## SnPtS4 (space group P3m1)
PBE+D3(BJ) results
shear modulus (Hill average): 26.86 GPa
Young's modulus (Hill average): 66.95 GPa
elastic constant C11: 157.6 GPa
elastic constant C12: 46.24 GPa
elastic constant C13: 18.16 GPa

## MoReS$_4$, two-dimensional (2D) nanosheet
PW91+SOC results
calculated band gap: 0.00 eV

## β-Si3N4 (space group P63/m)
revPBE results
mean electronic relative permittivity: 4.253
long-wavelength refractive index (mean over directions): 2.062
birefringence (extraordinary less ordinary index): 0.021
experiment: electronic permittivity 4, refractive index 2.05 (β, at 589 nm, least principal value, depends strongly on additives or impurities)

## delafossite PdCoO$_2$ (space group R$\bar{3}$m), under uniaxial strain of -4.5% in the [1$\bar{1}$00] direction
GGA-PBEsol results
remark: doubtful
density of states within about 0.2 eV of the Fermi level: 0.175 states/eV per atom

## Ta7W (space group Im-3m), +3% biaxial strain in the (001) plane
GGA-PBE results
density: 16.45 g/cm³
mean distance to the nearest neighbour: 2.878 Å
shortest distance from Ta to its first shell of neighbours: 2.878 Å
longest distance from Ta to its first shell of neighbours: 2.878 Å
strain normal to the (001) plane: -3.637 %

## CuNi3O2F6 (space group P21/c)
PBE+U results
lattice constant a: 5.603 Å
lattice constant b: 4.677 Å
lattice constant c: 10.49 Å
β of the conventional cell: 96.50 °

## trigonal ordered PtS$_{0.5}$Se$_{1.5}$ (space group P$\bar{3}$m1), ordered P$\bar{3}$m1 structure with 25% unlike-atom pairs
GGA-PBE results
calculated band gap: 0.00 eV

## CrB-type HfAl, P = 5 GPa
WC results
density of states within about 0.2 eV of the Fermi level: 0.542 states/eV per atom
mean Fermi velocity: 4.881 10⁵ m/s

## TiPdGe (space group P-62m), -3% biaxial strain in the (0001) plane
SevenNet-0 (machine-learned potential) results
volume: 15.6 Å³/atom
experiment: unstrained TiPdGe (P-62m): volume 15.52 Å³/atom (293 K, diffraction)

## orthorhombic ordered TlCl$_{0.5}$Br$_{0.5}$ (space group Amm2)
GGA-PBEsol results
volume: 30.6 Å³/atom

## orthorhombic LiTa$_2$O$_5$ (space group Pnma)
optB88-vdW results
remark: doubtful: a missing or small moment may come from starting with too little spin, or none
density of states within about 0.4 eV of the Fermi level: 0.315 states/eV per atom

## trigonal mercury telluride (space group P3$_2$21), under biaxial strain of +2% in the (0001) plane
PET-OMat-S+D3(BJ) (machine-learned potential) results
energy relative to the unstrained cell: 2.258 meV/atom
mean in-plane stress, positive in tension: 0.520 GPa

## trigonal ordered VSnS$_{3.5}$Se$_{0.5}$ (space group P3m1), under uniaxial strain of -1% in the [11$\bar{2}$0] direction
PET-OMat-S+D3(BJ) (machine-learned potential) results
energy relative to the unstrained cell: 0.633 meV/atom
uniaxial stress, positive in tension: -1.050 GPa

## trigonal NbSnS$_2$Se$_2$ (space group P3m1), under biaxial strain of -1.6% in the (0001) plane
rev-vdW-DF2 results
lattice constant a: 3.540 Å
lattice constant c: 12.30 Å
density: 5.393 g/cm³
mean distance to the nearest neighbour: 2.570 Å
shortest distance from S to its first shell of neighbours: 2.504 Å
longest distance from S to its first shell of neighbours: 2.562 Å

## zinc-blende boron phosphide
GW (G0W0@PBE) results
calculated band gap: 1.92 eV
experiment: band gap 2.02 eV

## NiZnSn8 (space group C222)
r²SCAN results
density of states within about 0.2 eV of the Fermi level: 0.416 states/eV per atom

## barium monoferrite (BaFe$_2$S$_4$), under uniaxial strain of -1% in the [100] direction
GGA-PBE results
net moment: 0.00 μB/atom

## NiSi2 (space group I4/mmm)
GGA-PBE results
energy of formation: 0.02 eV/atom
experiment: NiSi2 (Fm-3m): formation enthalpy -94.2 kJ/mol, or -0.325 eV/atom (298 K)

## cubic CdSc$_2$O$_4$ (space group Fd$\bar{3}$m)
GGA-PBEsol results
mean electron mass: 0.35 m_e

## tetragonal Sr$_2$RuGeO$_6$ (space group I4/m)
GGA-PBEsol results
density of states within about 0.2 eV of the Fermi level: 0.424 states/eV per atom
spin polarisation near the Fermi level: -91.01 %
largest spin moment on one atom: 1.315 μB

## trigonal praseodymium(III) oxide (space group P$\bar{3}$m1), under uniaxial strain of -1% in the [0001] direction
WC results
calculated band gap: 0.00 eV
experiment: unstrained Pr2O3 (P-3m1): band gap 3.9 eV (single crystal, optical absorption edge)

## Al4ISe2S (space group Cm)
PET-MAD-S 1.6 (machine-learned potential) results
volume: 30.2 Å³/atom

## orthorhombic ordered Ba$_{0.5}$Sr$_{0.5}$ZrO$_3$ (space group Cmcm), under biaxial strain of -1.6% in the (001) plane
HSE06@PBE results
calculated smallest direct gap: 5.232 eV

## cubic ruthenium aluminide (space group P2$_1$3)
LDA results
volume: 13.5 Å³/atom
experiment: RuAl (Pm-3m): volume 13.39 Å³/atom (diffraction)

## CaAl2Si2-type BaMg2As2 (space group P-3m1)
RPBE results
volume: 28.4 Å³/atom

## cubic barium titanate, under biaxial strain of +2% in the (001) plane
rigid-ion Morse (force field) results
energy relative to the unstrained cell: 6.259 meV/atom
mean in-plane stress, positive in tension: 3.805 GPa

## Fe4TeSeO12 (space group Cmmm)
RPBE results
net moment: 0.30 μB/atom

## orthorhombic Al$_2$B$_2$N$_3$As (space group Pmm2), P = 8 GPa
GGA-PBEsol results
remark: doubtful: the gap is so narrow that the bands may be inverted
hole mass (harmonic mean over directions): 0.169 m_e

## monoclinic SnCSi$_2$O$_8$ (space group C2), P = 6 GPa
GGA-PBE results
mean electron mass: 0.59 m_e

## orthorhombic ordered WSi$_{1.5}$Ge$_{0.5}$ (space group Amm2)
LDA results
remark: doubtful
density of states within about 0.2 eV of the Fermi level: 0.144 states/eV per atom

## EuAl2Si2 (space group P-3m1)
PET-OMat-S (machine-learned potential) results
energy of formation: -0.36 eV/atom

## C (space group Fd-3m), at 1.5 GPa
GGA-PBEsol results
remark: without LO-TO splitting
top optical phonon: 1310 cm-1
experiment: C (diamond, Fd-3m) at ambient pressure: highest zone-centre phonon 1332 cm⁻¹ (single crystal, T2g, Raman)